First-principles data

| Crystal | Symmetry | Case | Method | Remark | Result | experimental value |
|---|---|---|---|---|---|---|
| CaGe$_2$Pd$_2$ | I4/mmm, tetragonal | - | MACE-MPA-0 (machine-learned potential) | - | volume per atom 19.2 Å³ per atom | - |
| O$_6$SSb$_2$ | C2/c, monoclinic | - | r²SCAN | - | lowest optical-branch frequency at the BZ center (negative for an imaginary mode) 44.54 cm^-1; average ε$_∞$ 3.889; orientationally averaged refractive index in the long-wavelength limit 1.972 | - |
| FeCuC5N6O | I4mm | - | SevenNet-l3i5+D3(BJ) (machine-learned potential) | - | volume per atom 19.9 Å³ per atom | - |
| AlCoMn$_2$ | F-43m, cubic | biaxially strained by -1.5% in the (110) plane | HSE06 | doubtful: the run may have ended in a false, metastable or unconverged electronic or spin state | net spin moment 2.02 μ_B/atom | unstrained AlCoMn2 (F-43m): saturation moment per atom = 0.5 μB (polycrystal, 5 K, SQUID magnetometry) |